Crystal	Symmetry	Functional	Resistivity ρ at 300 K [μΩ cm]	expt.
rhombohedral CaC₆	-	r²SCAN	18.0	resistivity 46 μΩ cm (in the basal plane, 300 K, dc four-probe)
Sc3CuO	Cmcm	r²SCAN	110.0	-
ZrTaC₂	R3̄m, #166	PBEsol + spin-orbit coupling	16.0	-
1T-NiTe2	P-3m1	r²SCAN	26.0	-
BaMg₂GaSi	I4mm, #107	r²SCAN	22.0	-
BaPd2Si2	Cmcm	r²SCAN	30.0	-
ZrPtCu₄	F4̄3m, #216	PBEsol + spin-orbit coupling	30.0	-
ScNi₃Ga₂	P6₃/mmc, #194	r²SCAN	12.0	-
LaNi₂Si	R3̄m, #166	r²SCAN	16.0	-
Ca₄In₂N	I4₁/amd, #141	r²SCAN	41.0	-
CuRh2Se4	Fd-3m	r²SCAN	220.0	-
NdNiSi₂	Cmcm, #63	r²SCAN	20.0	-
Y₄Rh₉Ge₅	R3̄m, #166	r²SCAN	49.0	-
VB₃	C2/m, #12	r²SCAN	14.0	-
MgZn2-type ScRe₂	-	r²SCAN	38.0	-
SmRhGe	Pnma, #62	r²SCAN	74.0	-
BaGa₄	I4/mmm, #139	r²SCAN	22.0	-
fluorite-type PtSn₂	-	PBEsol + spin-orbit coupling	15.0	-
Fe₅Ir	P4/mmm, #123	GGA-PBEsol	20.0	-
Y₆MgAl₅	Cmmm, #65	r²SCAN	27.0	-
Sc8As4S3	C2/m	r²SCAN	45.0	-
ScPdPt₂	P4/mmm, #123	PBEsol + spin-orbit coupling	20.0	-
Pd6Sn2As	P-62m	r²SCAN	16.0	-
SrYRh₄	F4̄3m, #216	r²SCAN	25.0	-